First-principles data

LiZnTiVN4 (space group Pc) was studied in r2SCAN, where its formation energy equals -1.04 eV/atom.
Within HSE06, LiSr3Y3Sn5O18 (space group P2_1/m) is found to have a formation energy of -2.41 eV/atom.
Within r2SCAN, MgPtSi6 (space group R-3) is found to have a formation energy of -0.17 eV/atom.
Ba2CuGa3 (space group P-6m2) was studied in r2SCAN+rVV10, where its formation energy equals -0.40 eV/atom.
Within vdW-DF-cx, In4Te3 (tetraindium tritelluride) (space group R-3m) is found to have a formation energy of -0.25 eV/atom. As measured, In4Te3 (Pnnm) has a formation enthalpy of -235.5 kJ/mol, or -0.3487 eV/atom (powder, 298.15 K, bomb calorimetry of the reaction with Te to InTe).
K2Ba4Zn5Sn29 (space group R3m) was studied in r2SCAN+rVV10, where its formation energy equals -0.28 eV/atom.
Within r2SCAN, TaNbNi6 (space group P4/mmm) is found to have a formation energy of -0.31 eV/atom.
Na2ZnSnO4 (space group I-4) was studied in r2SCAN+rVV10, where its formation energy equals -1.75 eV/atom.
CsKrF3 (space group Cmmm) was studied in r2SCAN, where its formation energy equals -1.16 eV/atom.
Within r2SCAN, Zr3Ta3C (space group Fd-3m) is found to have a formation energy of -0.20 eV/atom.
CsRbGa2TaO5(AsO4) (space group P2_12_12_1) was studied in r2SCAN, where its formation energy equals -2.19 eV/atom.
Within r2SCAN+rVV10, B2NOF7 (space group P1) is found to have a formation energy of -2.41 eV/atom.
Within r2SCAN, Ba4Ir3O10 (space group Cmce) is found to have a formation energy of -1.97 eV/atom.
Within r2SCAN, SrPt2B2C (space group I4/mmm) is found to have a formation energy of -0.56 eV/atom.
CoZn (space group Pm-3m) (spin-paired calculation) was studied in r2SCAN, where its formation energy equals 0.17 eV/atom.
Within HSE06+D3, Ag2HgSiSe3S (space group Cm) is found to have a formation energy of -0.34 eV/atom.
Pd5Cu2In2 (space group Cmmm) was studied in r2SCAN, where its formation energy equals -0.40 eV/atom.
Mg2Ga2(CN2)5 (space group C2/c) was studied in r2SCANh, where its formation energy equals -0.35 eV/atom.
Ti2Ta2AlC3 (space group P6_3/mmc) was studied in r2SCAN, where its formation energy equals -0.79 eV/atom.
Within r2SCAN, TaB (space group Cmcm) is found to have a formation energy of -0.88 eV/atom.
inverse perovskite rubidium auride oxide was studied in r2SCAN, where its formation energy equals -0.75 eV/atom.
Within r2SCAN+rVV10, Cs2In2TeS3 (space group Cm) is found to have a formation energy of -1.07 eV/atom.
Hf2Mn3Co (space group P4_332) was studied in r2SCAN, where its formation energy equals -0.22 eV/atom.
Within r2SCAN, VMoO5F (space group P2_1) is found to have a formation energy of -2.33 eV/atom.